Compound, Symmetry, System, measured, Functional, Volume [Å³ per atom]
orthorhombic ZrHf₃O₈ (zirconium hafnium oxide), "Cmmm, no. 65", -, -, DFT (LDA), 12.2
hexagonal La₂O₂S, -, +1.5% (0001) biaxial strain, unstrained La2O2S (P-3m1): volume 19.70 Å³/atom (diffraction), MACE-MPA-0 (machine-learned potential), 20.3